Computed values

When hexagonal HfSSe (space group P$\bar{6}$m2) is calculated with optB88-vdW, the theoretical electronic band gap is 0.0 eV.
We ran GW (G0W0 from PBE) on PbSnO3 (space group Pm-3m) (on the lattice of BaSnO3) and found that its theoretical electronic band gap is 1.5 eV. Experiment gives unstrained PbSnO3 (Fd-3m) a band gap of 2.8 eV (powder, UV-vis diffuse reflectance).
When hexagonal V$_{3}$In$_{3}$N$_{8}$ (space group P$\bar{6}$) (-2.4% (0001) biaxial strain) is calculated with PW91, the theoretical electronic band gap is 0.2 eV.
When orthorhombic MoTiS$_{5}$ (space group Pmn2$_{1}$) (at a pressure of 2 GPa) is calculated with DFT-PBEsol, the theoretical electronic band gap is 0.0 eV.
We ran DFT-HSE06 on Mg2GeSnO6 (space group Cc) (+0.5% biaxial strain in the (100) plane) and found that its theoretical electronic band gap is 3.8 eV.
When tetragonal ZrGeO$_{4}$ (space group I$\bar{4}$m2) (+1.5% (110) biaxial strain) is calculated with PBEsol+D3(BJ)-ATM, the theoretical electronic band gap is 3.1 eV.
When wurtzite AlN is calculated with GW (G0W0 from PBE), the theoretical electronic band gap is 5.7 eV. As measured, AlN (P63mc) has a band gap of 6.2 eV (2H, direct).
When Pt6GaPb (space group P4/mmm) (+1.5% biaxial strain in the (100) plane, other dimensions held) is calculated with DFT-PBE, the theoretical electronic band gap is 0.0 eV.
When trigonal Zn$_{2}$Mg$_{2}$SSe$_{3}$ (space group P3m1) (-1% (0001) biaxial strain) is calculated with PBE0@PBE, the theoretical electronic band gap is 3.7 eV.
When rhombohedral Co$_{7}$Mo$_{3}$Ti$_{3}$ (space group R3m) ((11$\bar{2}$0) plane strained biaxially by +1.5%, remaining dimensions unchanged) is calculated with r2SCAN+rVV10, the theoretical electronic band gap is 0.0 eV.
We ran DFT-PBEsol on cubic GaNb$_{3}$ (space group Pm$\bar{3}$n) (constrained to the V$_{3}$Ga lattice) and found that its theoretical electronic band gap is 0.0 eV. Experiment gives unstrained GaNb3 (phase not stated) a band gap of 0 eV (a metal, no gap).
When Sn2ZnO3 (space group Immm) is calculated with DFT-PBEsol, the theoretical electronic band gap is 0.0 eV.
When calcite-type ScBO$_{3}$ is calculated with revPBE, the theoretical electronic band gap is 4.1 eV.
When orthorhombic SnSiO$_{4}$ (space group Cmmm) (under uniaxial strain of -0.5% in the [001] direction) is calculated with GW (G0W0 from PBE), the theoretical electronic band gap is 3.7 eV.
When PbMoO3 (space group Pm-3m) (on the lattice of PbBiO3) is calculated with DFT-r2SCAN, the theoretical electronic band gap is 0.0 eV.
We ran HSE03 on trigonal CrAgTe$_{2}$ (space group P$\bar{3}$m1) and found that its theoretical electronic band gap is 0.0 eV.
When tetragonal GaKSe$_{2}$ (space group I$\bar{4}$2d) is calculated with RPBE, the theoretical electronic band gap is 1.7 eV.
We ran DFT (LDA) on rhombohedral Cd$_{4}$SeTe$_{3}$ (space group R3m) and found that its theoretical electronic band gap is 0.2 eV.
We ran DFT-PBEsol on tetragonal Sr$_{2}$SbTaO$_{6}$ (space group I4/m) (constrained to the Ca$_{2}$SbTaO$_{6}$ lattice) and found that its theoretical electronic band gap is 1.6 eV.
We ran DFT-PBE on rhombohedral AlInPSb (space group R3m) ((0001) plane strained biaxially by +4.5%, remaining dimensions unchanged) and found that its theoretical electronic band gap is 0.0 eV.
We ran HSE06@PBE on trigonal AlGa$_{5}$P$_{6}$ (space group P3m1) (under uniaxial strain of -1% in the [1$\bar{1}$00] direction) and found that its theoretical electronic band gap is 2.0 eV.
We ran PW91 on monoclinic Nb$_{3}$TaC$_{4}$ (space group C2/m) (at a pressure of 1.5 GPa) and found that its theoretical electronic band gap is 0.0 eV.
We ran rev-vdW-DF2 on 1T-PtTe$_{2}$ (under uniaxial strain of +1% in the [0001] direction) and found that its theoretical electronic band gap is 0.0 eV. When PtTe2 (1T monolayer, P-3m1) is measured, the band gap is 0.51 eV (monolayer, film, scanning tunneling spectroscopy).
We ran GW (G0W0 from PBE) on trigonal GaScN$_{2}$ (space group P3m1) and found that its theoretical electronic band gap is 2.9 eV.